Relaxed structures from a DFT study of Se on N's site in Si2CN4 (Aea2)

They can include metastable forms and reference structures, such as a clean host or a free molecule. Learned potentials proposed many of the starting structures, and made any amorphous part.

A periodic cell (C12N47SeSi24, charge -1), relaxed in HSE06 with forces of up to 0.13 eV/Å left:
84
Lattice="10.9346 0 0 5.4673 -6.963 -7.2743 5.4673 6.963 -7.2743" pbc="T T T"
C 16.382 0.042 -14.342
C 13.676 0.043 -11.854
N 19.375 -1.17 -11.842
N 13.889 -1.139 -11.818
C 19.034 -0.02 -11.849
N 18.66 1.117 -11.795
N 13.49 1.226 -11.806
Si 7.66 -4.156 -9.684
Si 13.158 -4.113 -9.677
Si 10.406 -2.798 -9.698
Si 15.89 -2.833 -9.683
Si 16.924 2.79 -9.721
Si 11.445 2.872 -9.701
Si 8.691 4.122 -9.704
Si 14.202 4.17 -9.694
N 16.305 -1.212 -9.473
N 10.723 -1.147 -9.487
C 10.922 0.037 -9.512
C 16.431 -0.024 -9.501
N 11.12 1.22 -9.481
N 16.56 1.166 -9.478
N 17.093 -3.794 -8.92
N 11.642 -3.73 -8.937
N 8.899 -3.196 -8.946
N 14.367 -3.138 -8.933
N 7.487 3.15 -8.93
N 12.947 3.256 -8.937
N 15.677 3.682 -8.945
N 10.203 3.793 -8.93
Si 11.476 -4.103 -7.268
Si 8.709 -2.842 -7.272
Si 14.185 -2.717 -7.265
Si 7.694 2.764 -7.259
Si 13.129 2.891 -7.271
Si 15.94 3.961 -7.277
Si 10.368 4.185 -7.266
Si 5.881 -4.072 -7.2
N 5.86 5.411 -7.175
C 6.582 6.351 -7.157
N 13.586 -1.128 -7.132
C 8.29 -0.014 -7.073
C 13.554 0.068 -7.093
N 8.264 1.186 -7.069
N 11.105 -5.739 -7.049
N 8.337 -1.208 -7.03
N 13.506 1.267 -7.013
N 10.727 5.82 -7.042
N 15.752 -2.782 -6.55
Se 15.759 -5.807 -6.51
N 7.481 -3.776 -6.521
N 12.984 -3.733 -6.512
N 10.233 -3.168 -6.519
N 6.138 2.902 -6.499
N 11.621 3.254 -6.513
N 8.858 3.81 -6.507
N 14.392 3.823 -6.522
Si 13.121 -4.184 -4.859
Si 7.638 -4.117 -4.848
Si 4.896 -2.756 -4.831
Si 10.391 -2.792 -4.846
Si 6.023 2.756 -4.791
Si 11.471 2.853 -4.846
Si 8.73 4.189 -4.831
Si 14.225 4.16 -4.837
N 10.736 -1.152 -4.623
C 10.936 0.029 -4.646
N 11.135 1.211 -4.631
C 5.423 0.007 -4.381
N 5.095 -1.141 -4.339
N 5.746 1.161 -4.343
N 6.162 -3.669 -4.077
N 11.617 -3.739 -4.098
N 3.418 -3.267 -4.089
N 8.877 -3.147 -4.099
N 7.521 3.222 -4.079
N 12.981 3.214 -4.091
N 4.798 3.766 -4.097
N 10.24 3.785 -4.088
N 2.821 -1.214 -2.262
C 2.704 -0.02 -2.257
N 2.604 1.176 -2.252
C 8.262 0.036 -2.175
N 8.038 1.212 -2.191
N 8.474 -1.146 -2.134

A periodic cell (C12N47SeSi24, charge +1), relaxed in DD-RSH-CAM with forces of up to 0.16 eV/Å left:
84
Lattice="10.9346 0 0 5.4673 -6.963 -7.2743 5.4673 6.963 -7.2743" pbc="T T T"
C 16.404 0.016 -14.348
N 19.371 -1.164 -11.976
N 13.854 -1.152 -11.904
C 13.666 0.025 -11.928
C 19.093 -0.005 -11.909
N 13.465 1.201 -11.923
N 18.838 1.157 -11.831
Si 13.16 -4.164 -9.686
Si 7.698 -4.135 -9.693
Si 10.441 -2.804 -9.7
Si 15.854 -2.8 -9.706
Si 11.449 2.838 -9.703
Si 16.966 2.769 -9.725
Si 14.208 4.132 -9.687
Si 8.716 4.154 -9.685
N 10.746 -1.161 -9.474
C 10.94 0.016 -9.512
C 16.426 -0.022 -9.499
N 16.729 1.124 -9.519
N 11.131 1.192 -9.513
N 16.125 -1.171 -9.43
N 11.663 -3.753 -8.932
N 17.132 -3.682 -8.937
N 8.941 -3.212 -8.941
N 14.387 -3.229 -8.918
N 7.493 3.211 -8.922
N 12.943 3.238 -8.939
N 15.676 3.59 -8.943
N 10.22 3.773 -8.933
Si 11.489 -4.144 -7.267
Si 6.043 -3.848 -7.273
Si 8.795 -2.804 -7.282
Si 14.165 -2.767 -7.278
Si 7.731 2.777 -7.274
Si 13.104 2.829 -7.281
Si 15.886 3.813 -7.289
Si 10.398 4.17 -7.269
N 5.512 5.477 -7.184
N 8.388 -1.192 -7.06
N 13.705 -1.168 -7.1
C 8.304 -0.005 -7.106
C 13.584 0.016 -7.11
N 8.224 1.182 -7.11
N 13.456 1.198 -7.081
N 10.748 5.803 -7.061
N 11.123 -5.771 -7.044
C 5.42 6.604 -7.031
Se 15.788 -5.71 -6.575
N 13.004 -3.781 -6.505
N 7.535 -3.716 -6.509
N 10.272 -3.186 -6.507
N 15.709 -3.008 -6.499
N 6.194 2.992 -6.494
N 11.63 3.232 -6.504
N 14.386 3.711 -6.508
N 8.89 3.795 -6.511
Si 13.125 -4.151 -4.833
Si 7.672 -4.117 -4.833
Si 4.918 -2.754 -4.792
Si 10.411 -2.788 -4.84
Si 6.034 2.784 -4.792
Si 11.475 2.837 -4.84
Si 14.226 4.144 -4.843
Si 8.739 4.169 -4.843
N 10.741 -1.149 -4.626
C 10.944 0.025 -4.639
N 11.146 1.2 -4.607
N 5.216 -1.141 -4.483
C 5.455 0.023 -4.484
N 5.688 1.186 -4.426
N 6.163 -3.721 -4.095
N 11.634 -3.738 -4.088
N 3.426 -3.218 -4.076
N 8.902 -3.176 -4.087
N 7.532 3.213 -4.073
N 12.987 3.217 -4.082
N 4.805 3.782 -4.101
N 10.245 3.786 -4.09
N 2.889 -1.168 -2.213
C 2.693 0.006 -2.208
C 8.271 -0.014 -2.197
N 8.011 1.148 -2.222
N 2.476 1.181 -2.151
N 8.549 -1.175 -2.122

A periodic cell (C12N47SeSi24, net moment 1 μB), relaxed in DD-RSH-CAM:
84
Lattice="10.9346 0 0 5.4673 -6.963 -7.2743 5.4673 6.963 -7.2743" pbc="T T T"
C 16.394 0.016 -14.345
N 13.861 -1.156 -11.883
N 19.358 -1.157 -11.928
C 13.666 0.021 -11.91
C 19.096 0.006 -11.901
N 13.474 1.198 -11.893
N 18.836 1.167 -11.842
Si 13.147 -4.157 -9.679
Si 7.681 -4.134 -9.688
Si 10.42 -2.805 -9.692
Si 15.858 -2.816 -9.691
Si 11.444 2.839 -9.694
Si 16.942 2.783 -9.71
Si 14.2 4.135 -9.683
Si 8.705 4.152 -9.679
N 10.736 -1.16 -9.474
C 10.932 0.016 -9.504
C 16.42 -0.023 -9.507
N 16.686 1.133 -9.522
N 11.127 1.192 -9.489
N 16.156 -1.182 -9.449
N 11.648 -3.746 -8.925
N 17.12 -3.71 -8.929
N 8.921 -3.205 -8.933
N 14.374 -3.217 -8.914
N 7.485 3.201 -8.92
N 12.935 3.241 -8.931
N 15.658 3.609 -8.938
N 10.21 3.767 -8.924
Si 11.48 -4.138 -7.26
Si 8.761 -2.814 -7.27
Si 14.171 -2.762 -7.267
Si 7.693 2.785 -7.261
Si 13.113 2.849 -7.269
Si 15.904 3.942 -7.284
Si 10.381 4.168 -7.262
C 5.99 6.614 -7.297
Si 5.988 -3.964 -7.247
N 5.644 5.476 -7.249
N 13.704 -1.153 -7.112
C 8.28 -0.004 -7.09
C 13.583 0.031 -7.104
N 8.169 1.18 -7.092
N 13.45 1.213 -7.059
N 10.721 5.806 -7.056
N 11.132 -5.774 -7.044
N 8.398 -1.188 -7.047
Se 15.898 -5.866 -6.641
N 12.985 -3.756 -6.5
N 7.512 -3.726 -6.504
N 10.251 -3.197 -6.502
N 15.706 -2.984 -6.502
N 6.164 3.003 -6.487
N 11.623 3.24 -6.5
N 14.38 3.746 -6.507
N 8.879 3.781 -6.5
Si 7.658 -4.126 -4.836
Si 13.121 -4.145 -4.834
Si 4.912 -2.764 -4.802
Si 10.395 -2.796 -4.837
Si 6.012 2.786 -4.796
Si 11.471 2.837 -4.837
Si 8.727 4.165 -4.833
Si 14.215 4.158 -4.843
N 10.724 -1.152 -4.633
C 10.937 0.02 -4.645
N 11.151 1.193 -4.62
N 5.226 -1.151 -4.462
C 5.449 0.016 -4.479
N 5.667 1.183 -4.434
N 6.156 -3.724 -4.084
N 11.625 -3.734 -4.082
N 3.418 -3.215 -4.07
N 8.888 -3.18 -4.084
N 7.513 3.213 -4.068
N 12.975 3.229 -4.079
N 4.786 3.778 -4.089
N 10.232 3.767 -4.08
N 2.895 -1.17 -2.21
C 2.709 0.006 -2.222
C 8.248 -0.006 -2.198
N 2.528 1.186 -2.206
N 7.994 1.158 -2.217
N 8.502 -1.172 -2.146

A periodic cell (C12N47SeSi24, charge -1), relaxed in DD-RSH-CAM with forces of up to 0.15 eV/Å left:
84
Lattice="10.9346 0 0 5.4673 -6.963 -7.2743 5.4673 6.963 -7.2743" pbc="T T T"
C 16.39 0.034 -14.355
N 19.355 -1.168 -11.896
C 13.674 0.043 -11.888
C 19.053 -0.013 -11.883
N 13.477 1.217 -11.861
N 13.898 -1.131 -11.842
N 18.716 1.127 -11.815
Si 7.657 -4.141 -9.666
Si 13.16 -4.123 -9.667
Si 10.412 -2.8 -9.693
Si 15.874 -2.817 -9.678
Si 16.934 2.796 -9.71
Si 11.441 2.865 -9.697
Si 8.696 4.142 -9.689
Si 14.195 4.16 -9.683
N 16.222 -1.179 -9.499
N 10.72 -1.144 -9.506
C 10.926 0.032 -9.528
C 16.422 -0.01 -9.516
N 11.132 1.206 -9.502
N 16.624 1.161 -9.49
N 11.652 -3.722 -8.921
N 17.11 -3.715 -8.909
N 8.917 -3.211 -8.931
N 14.371 -3.163 -8.913
N 7.48 3.192 -8.911
N 12.931 3.267 -8.922
N 15.659 3.642 -8.932
N 10.197 3.77 -8.914
Si 11.486 -4.115 -7.257
Si 8.735 -2.83 -7.264
Si 14.183 -2.721 -7.254
Si 7.695 2.772 -7.251
Si 13.106 2.875 -7.264
Si 15.912 3.907 -7.266
Si 10.365 4.184 -7.257
Si 5.896 -4.005 -7.198
N 13.598 -1.129 -7.153
C 6.592 6.217 -7.155
N 11.142 -5.76 -7.066
N 8.427 -1.183 -7.069
C 8.317 -0.002 -7.102
C 13.527 0.055 -7.117
N 8.231 1.187 -7.096
N 5.767 5.386 -7.15
N 10.708 5.824 -7.06
N 13.434 1.243 -7.046
Se 15.827 -5.773 -6.56
N 7.481 -3.707 -6.499
N 12.981 -3.722 -6.494
N 10.238 -3.2 -6.5
N 15.738 -2.766 -6.525
N 6.149 2.911 -6.482
N 11.616 3.266 -6.492
N 8.865 3.795 -6.488
N 14.383 3.761 -6.497
Si 13.132 -4.173 -4.847
Si 7.639 -4.113 -4.844
Si 10.394 -2.801 -4.836
Si 4.9 -2.743 -4.814
Si 6.021 2.763 -4.778
Si 11.465 2.844 -4.831
Si 8.727 4.191 -4.82
Si 14.211 4.155 -4.828
C 10.933 0.022 -4.658
N 10.721 -1.151 -4.64
N 11.143 1.195 -4.645
C 5.432 0.014 -4.386
N 5.729 1.168 -4.359
N 5.132 -1.132 -4.336
N 6.167 -3.66 -4.066
N 11.631 -3.728 -4.081
N 3.423 -3.253 -4.07
N 8.89 -3.173 -4.079
N 7.513 3.236 -4.061
N 12.968 3.222 -4.07
N 4.783 3.758 -4.087
N 10.228 3.765 -4.072
N 2.866 -1.184 -2.259
N 8.485 -1.147 -2.158
C 2.697 -0.004 -2.246
C 8.263 0.027 -2.194
N 2.538 1.177 -2.227
N 8.026 1.194 -2.214
